Simulation summary

[PBEsol] KLiCdSe2 [I-4m2, #119]: calculated band gap = 1.36 eV
[HSE12s] LaRuZnB2 [I-4m2]: elastic constant C33 = 171.3 GPa, elastic constant C44 = 56.20 GPa, Poisson's ratio (Hill average) = 0.252, longitudinal speed of sound in a polycrystal = 5.230 km/s, transverse speed of sound in a polycrystal = 3.011 km/s, elastic Debye temperature = 403.8 K
[r2SCAN] Nb2MoO8 [P1, #1], (001) biaxial strain, ε∥ = +2.4%, ε⊥ = 0: energy relative to the unstrained cell = 12.66 meV/atom, mean in-plane stress, positive in tension = 5.476 GPa
[MS-B86bl] ZrTi2Pd [P4/mmm, #123]: formation energy = -0.32 eV per atom
[r2SCAN+rVV10] Bi2CrAlO6 [R3, #146], with the lattice vectors of Bi2CrGaO6: net magnetic moment = 0.30 μB per atom
[PET-OMat-S (machine-learned potential)] Zr3PtRh2Zn3 [P-62m]: formation energy = -0.70 eV per atom
[HSE06] ordered Hf0.5Ti0.5Al3 [P4/mmm, #123]: calculated band gap = 0.00 eV
[r2SCAN+rVV10] MoGeO2 [C2/m, #12], with the lattice vectors of MoSnO2: density of states within about 0.4 eV of the Fermi level = 0.466 states/eV per atom, highest zone-centre vibration of the computed cell = 450.9 cm⁻¹, largest spin moment on one atom = 1.661 μB
[MACE-MPA-0 (machine-learned potential)] MnPt7 [Fm-3m, #225] (remark: not the ground state): lowest optical phonon at the zone centre (negative if imaginary) = 71.28 cm⁻¹
[HSE06] ordered HgS0.75Te0.25 [Pmn2_1, #31] (remark: doubtful: the gap is so narrow that the bands may be inverted): mean electron effective mass = 0.03 electron masses
[PET-OMat-S (machine-learned potential)] BaLaZn4 [P6/mmm] (remark: without LO-TO splitting): highest zone-center phonon frequency = 137 cm⁻¹
[HSE06] CsAuZnSe2 [Cmme, #67], [001], [100] shear strain component = +3.38%: calculated band gap = 2.72 eV
[HSE06] Ga3Al2P3Sb2 [R3m]: calculated band gap = 0.40 eV
[vdW-DF-C09] Na2CaGeCl6 [R3, #146] (remark: doubtful): mean electron effective mass = 2.45 electron masses
[LDA] InS [P6_3/mmc, #194]: lowest optical phonon at the zone centre (negative if imaginary) = 23.64 cm⁻¹
[r2SCAN] Lu2OSeF2 [R-3m, #166], (11-20) biaxial strain, ε∥ = +2%, ε⊥ = 0 (remark: without LO-TO splitting): highest zone-center phonon frequency = 528 cm⁻¹
[HSE06] Ba3GeS5 [P-43m, #215]: calculated band gap = 3.49 eV [experiment: Ba3GeS5 (orthorhombic, Pnma): band gap 3.0 eV (single crystal)]
[MACE-MPA-0 (machine-learned potential)] RbLiH2I4 [I222, #23] (remark: without LO-TO splitting): highest zone-center phonon frequency = 928 cm⁻¹
[DD-PBE0] MgHgS2 [R-3m]: calculated band gap = 2.61 eV
[r2SCAN] Cu3PtGa4 [P4/mmm] (remark: doubtful): density of states within about 0.2 eV of the Fermi level = 0.313 states/eV per atom
[r2SCAN] AlB2PAs2 [Imm2, #44], uniaxially strained by +1% along [010]: energy relative to the unstrained cell = 1.101 meV/atom, uniaxial stress, positive in tension = 2.268 GPa
[HSE06+D3] S [Cmcm, #63], pressure: 8 GPa (remark: without LO-TO splitting): highest zone-center phonon frequency = 794 cm⁻¹ [experiment: S (orthorhombic S8, Fddd) at ambient pressure: highest zone-centre phonon 470 cm⁻¹ (powder, Raman)]
[r2SCAN-L] Mo2NiGa [F-43m, #216], with the lattice vectors of Fe2NiGa: density of states within about 0.2 eV of the Fermi level = 0.840 states/eV per atom, mean Fermi velocity = 2.819 10⁵ m/s, spin polarisation near the Fermi level = 6.47 %, largest spin moment on one atom = 0.254 μB
[PBEsol] ordered Sc0.5Al0.5N [P4/mmm, #123], ε_biax = +1.2% in the (001) plane: lowest optical phonon at the zone centre (negative if imaginary) = 140.6 cm⁻¹
[HISS] WCoIr [Imm2] (remark: doubtful: it relaxed to a cell whose proportions differ from the given one's by over 8%): net magnetic moment = 0.63 μB per atom
[PBEsol] Ba2ZnO2I2 [C2/m, #12]: static dielectric constant = 12.2
[r2SCAN+D3(BJ)] SiGe3S8 [I-42m]: mean electron effective mass = 0.34 electron masses
[HSE06] Gd3ZrO [P-4m2, #115], uniaxially strained by -4.5% along [001]: volume = 23.7 Å³ per atom
[PBEsol+DMFT] D03 Fe3Al, (001) biaxial strain, ε∥ = +2%, ε⊥ = 0: largest lasting moment of a d shell in the paramagnet = 2.343 μB, largest instantaneous moment of a d shell = 2.630 μB
[TASK] Cs2HgClBr3 [Immm, #71], ε_biax = +1% in the (100) plane: calculated band gap = 2.14 eV
[r2SCAN] PtNiCuAl3 [P4mm, #99]: volume = 13.0 Å³ per atom
[PBEsol] Ag5Sn [R32]: lowest optical phonon at the zone centre (negative if imaginary) = 69.94 cm⁻¹